## AlGaTe2 in P4/mmm, 3 + 3 superlattice
PBEsol results
mean atomic volume: 24 Å³ per atom

## Pt2Mo-type VNi2 in Immm
r2SCAN+rVV10 results
mean atomic volume: 11 Å³ per atom
lab value: volume 11.57 Å³/atom (diffraction)

## orthorhombic MgAsP in I212121, 1 + 1 superlattice
HSE06 results
mean atomic volume: 23 Å³ per atom

## trigonal ordered Ga0.5Al0.25In0.25Se0.5S0.5 in P3m1, 1 + 1 superlattice
SevenNet-0+D3(BJ) (machine-learned potential) results
mean atomic volume: 24 Å³ per atom